First-principles data

Cs<sub>2</sub>SrV<sub>4</sub>O<sub>12</sub> (P4/mmm, No. 123), +1.5% uniaxial strain along [001]; DFT (PBEsol); volume: 18.5 A^3/atom [lab value: unstrained Cs2SrV4O12 (P4/mmm): volume 18.40 Å³/atom (diffraction)]
BaHf2O5 (C2/m); SevenNet-0+D3(BJ) (machine-learned potential); volume: 14.9 A^3/atom
SiGe (R-3m, No. 166), +2% uniaxial strain along [11-20]; PET-MAD-S 1.6 (machine-learned potential); volume: 21.6 A^3/atom
spinel Y<sub>2</sub>CdS<sub>4</sub> (Fd-3m, No. 227); DFT (PBE); volume: 25.7 A^3/atom
Ge3SiO8 (C2/m), -2.4% uniaxial strain along [100]; rigid-ion Morse (force field); volume: 9.0 A^3/atom
Cs<sub>2</sub>LiInCl<sub>6</sub> (Fm-3m, No. 225); PET-OMat-S (machine-learned potential); volume: 28.9 A^3/atom [lab value: Cs2LiInCl6 (R-3m): volume 28.02 Å³/atom (diffraction)]
Gd2Co2Ni7Sn (Cmmm); PBE+U; volume: 14.7 A^3/atom
Pb<sub>3</sub>C<sub>2</sub>Ge (P3m1, No. 156), at 3 GPa; DFT-LDA; volume: 19.8 A^3/atom
CrAs (P63/mmc); DFT (PBE); volume: 16.2 A^3/atom [lab value: CrAs (Pnma): volume 15.57 Å³/atom (diffraction)]
caesium hexafluorobismuthate (R-3, No. 148); DFT (PBE) (remark: doubtful); volume: 21.2 A^3/atom [lab value: volume 18.78 Å³/atom (diffraction)]
InGaPSb (R3m, No. 160); PBE+D3(BJ); volume: 27.4 A^3/atom
Sc2NbO5 (Cmc21); DFT (PBEsol); volume: 12.9 A^3/atom
In<sub>2</sub>SbAs (Pmm2, No. 25); PET-OMAD-S+D3(BJ) (machine-learned potential); volume: 30.3 A^3/atom
Sn<sub>2</sub>Ge<sub>3</sub>SSe<sub>4</sub> (Cm, No. 8); DFT (PBEsol); volume: 23.3 A^3/atom
BaTaO<sub>3</sub> (Pm-3m, No. 221); CHGNet 0.3.0 (machine-learned potential); volume: 14.1 A^3/atom
Ta (Im-3m); r2SCAN meta-GGA; volume: 18.1 A^3/atom [lab value: volume 18.01 Å³/atom (diffraction)]
In<sub>2</sub>GaAs<sub>3</sub> (P3m1, No. 156), P3m1 order with 17% unlike pairs; DFT-LDA; volume: 25.8 A^3/atom
LuDyFe4 (F-43m), +2.4% biaxial strain in the (001) plane; DFT (PBEsol); volume: 14.8 A^3/atom
Al (Fm-3m), at 9 GPa; r2SCAN meta-GGA; volume: 14.6 A^3/atom [lab value: Al (Fm-3m) at ambient pressure: volume 16.41 Å³/atom (diffraction)]
HfZn<sub>2</sub>Ge (P4/mmm, No. 123); SevenNet-0 (machine-learned potential); volume: 16.8 A^3/atom
Pb<sub>2</sub>AlTaO<sub>6</sub> (P4/mmm, No. 123), -0.5% biaxial strain in the (001) plane; r2SCAN meta-GGA; volume: 12.2 A^3/atom
Sn<sub>2</sub>GeTe<sub>3</sub> (P-3m1, No. 164), -1% biaxial strain in the (0001) plane; DFT (PBEsol); volume: 28.9 A^3/atom
Cd<sub>2</sub>ZnS<sub>3</sub> (Imm2, No. 44); r2SCAN meta-GGA; volume: 23.3 A^3/atom
Fe<sub>3</sub>Pd<sub>2</sub> (I4/mmm, No. 139); EAM (force field); volume: 12.7 A^3/atom
marcasite ferrous disulfide (Pnnm, No. 58), +3% biaxial strain in the (001) plane; DFT (PBE); volume: 14.2 A^3/atom [lab value: unstrained FeS2 (Pnnm): volume 13.61 Å³/atom (diffraction)]
cubic perovskite caesium cadmium fluoride (Pm-3m, No. 221); DFT (PBEsol) (remark: doubtful); volume: 17.7 A^3/atom
Rb<sub>4</sub>VS<sub>4</sub> (P-43m, No. 215); MACE-MPA-0 (machine-learned potential); volume: 32.5 A^3/atom
trigonal tellurium; DFT-LDA; volume: 31.4 A^3/atom [lab value: volume 34.00 Å³/atom (diffraction)]
TaSbO<sub>5</sub> (Pm, No. 6), -3% biaxial strain in the (001) plane; SevenNet-l3i5 (machine-learned potential); volume: 13.5 A^3/atom
Bi<sub>3</sub>Sb<sub>2</sub>Te<sub>5</sub> (R-3m, No. 166); PET-OMAD-S (machine-learned potential); volume: 31.1 A^3/atom
KAgTe (P4/nmm, No. 129); PET-MAD-S 1.6+D3(BJ) (machine-learned potential); volume: 29.3 A^3/atom
YHF (F-43m, No. 216), at 4 GPa; DFT-LDA; volume: 11.8 A^3/atom